Computed values

SevenNet-l3i5 (machine-learned potential) predicts that AgInS2 (space group R-3m) has an average volume per atom of 20.3 Å3/atom. When it is measured, the volume is 19.76 Å³/atom (diffraction).
PET-OMat-S (machine-learned potential) gives Sr2AgAuP2 (space group P-6m2, #187) an average volume per atom of 23.7 Å3/atom.
DFT-PBE predicts that AlBAs2 (space group R3m, #160) (uniaxial [1-100] strain of +2.4%) has an average volume per atom of 19.0 Å3/atom.
PET-OMAD-S (machine-learned potential) predicts that Ir5Sn7 (space group I4mm, #107) ((001) biaxial strain, ε = -4.5%) has an average volume per atom of 18.6 Å3/atom.
DFT-PBEsol gives Nb4Te3 (space group R-3m, #166) an average volume per atom of 20.5 Å3/atom.
MEAM (force field) predicts that D03-ordered Fe3Al (at a pressure of 12 GPa) has an average volume per atom of 11.1 Å3/atom.
PET-OMat-S (machine-learned potential) predicts that Zr2AgCuSi4 (space group P-4m2, #115) has an average volume per atom of 16.3 Å3/atom.
DFT-PBEsol predicts that FeCoNi (space group Imm2, #44) (uniaxial [010] strain of -0.5%) has an average volume per atom of 10.7 Å3/atom.
DFT-PBE predicts that Cs2AuBiI6 (space group P4/mmm) has an average volume per atom of 46.9 Å3/atom.
PET-OMat-S (machine-learned potential) predicts that Pt3NiGe2Si2 (space group Pm) has an average volume per atom of 15.3 Å3/atom.
DFT-PBEsol predicts that Zn3PSb (space group Pmm2, #25) ((001) biaxial strain, ε = -1.2%) has an average volume per atom of 20.3 Å3/atom.
MACE-MPA-0 (machine-learned potential) predicts that CoAgNi (space group P3m1, #156) (uniaxial [0001] strain of -2.25%) has an average volume per atom of 13.3 Å3/atom.